Calculated properties

r2SCAN+U gives Ti2VO4 (C2/m) a cell volume per atom of 11.2 Å3/atom.

r²SCAN gives Ba2MgSeO6 (Fm-3m) a cell volume per atom of 12.6 Å3/atom.

HSE predicts that Hf3SnO8 (P2, monoclinic) has a cell volume per atom of 12.2 Å3/atom.

HSE predicts that La3InO6 (Cmc21, orthorhombic) has a cell volume per atom of 16.4 Å3/atom.

HSE gives Tl3MnO6 (R-3, rhombohedral) a cell volume per atom of 13.6 Å3/atom.

r²SCAN predicts that ThPS (P4/nmm, tetragonal) has a cell volume per atom of 21.6 Å3/atom.

r²SCAN gives MnIr3 (P63/mmc, hexagonal) a cell volume per atom of 13.9 Å3/atom.

r²SCAN gives rutile TiO2 (P42/mnm) a cell volume per atom of 10.4 Å3/atom. Experimentally, TiO2 (P42/mnm) has a volume of 10.39 Å³/atom (300 K, diffraction).

r²SCAN gives Ba(O2)2 (C2/c) a cell volume per atom of 14.4 Å3/atom.

r2SCAN+rVV10 predicts that AgHg2AlSe4 (I-42m, tetragonal) has a cell volume per atom of 26.6 Å3/atom.

r²SCAN predicts that Mg2Cr3TiS8 (R-3m, rhombohedral) has a cell volume per atom of 19.2 Å3/atom.

r²SCAN predicts that NaSr3RuO6 (R-3c, rhombohedral) has a cell volume per atom of 14.0 Å3/atom. In experiments on it, the volume is 13.94 Å³/atom (diffraction).

r²SCAN gives TiPdSi (Pnma, orthorhombic) a cell volume per atom of 14.7 Å3/atom.

r²SCAN gives BaLaPt8B2 (P6/mmm) a cell volume per atom of 17.0 Å3/atom.

r2SCAN+D4 gives rock-salt YBi (Fm-3m, cubic) a cell volume per atom of 31.3 Å3/atom.

r²SCAN gives ErCr4Al8 (I4/mmm, tetragonal) a cell volume per atom of 16.1 Å3/atom.

r²SCAN gives Hg2ZnS3 (Cmc21, orthorhombic) a cell volume per atom of 23.6 Å3/atom.

r²SCAN gives Th2NiSi2 (C2/m) a cell volume per atom of 21.5 Å3/atom.

r²SCAN gives CsCl-type HfCo a cell volume per atom of 15.9 Å3/atom. In experiments on HfCo (Pm-3m), the volume is 15.84 Å³/atom (diffraction).

r²SCAN gives Fe6Ga2Al (C2/m) a cell volume per atom of 12.5 Å3/atom.

r²SCAN gives BiCo2O6 (P-31m, trigonal) a cell volume per atom of 10.5 Å3/atom.

r²SCAN predicts that Hf3Co4Ge2Si2 (Immm, orthorhombic) has a cell volume per atom of 14.1 Å3/atom.

r2SCAN+rVV10 predicts that Ga2SiSe (Pna21, orthorhombic) has a cell volume per atom of 22.9 Å3/atom.

r²SCAN predicts that Mn3C (Pnma, orthorhombic) has a cell volume per atom of 10.7 Å3/atom.

r2SCAN+rVV10 gives ordered Mg0.5Cd0.5Se0.5S0.5 (P3m1, trigonal) a cell volume per atom of 25.4 Å3/atom.

r2SCAN+rVV10 predicts that NdTiBi3 (Pbcm, orthorhombic) has a cell volume per atom of 27.9 Å3/atom.

r²SCAN predicts that NiRh (P4/mmm) has a cell volume per atom of 12.5 Å3/atom.

r²SCAN gives Mn2Fe5Al (P4/mmm, tetragonal) a cell volume per atom of 12.2 Å3/atom.

r2SCAN+rVV10 predicts that Li2HgCl4 (I-42m, tetragonal) has a cell volume per atom of 23.7 Å3/atom.

HSE gives La4Si2O7Se3 (I41/amd, tetragonal) a cell volume per atom of 17.4 Å3/atom.

r²SCAN gives FePt2Be (I4/mmm, tetragonal) a cell volume per atom of 13.0 Å3/atom.

r2SCAN+rVV10 predicts that Zn2SiTe4 (I-42m, tetragonal) has a cell volume per atom of 29.8 Å3/atom.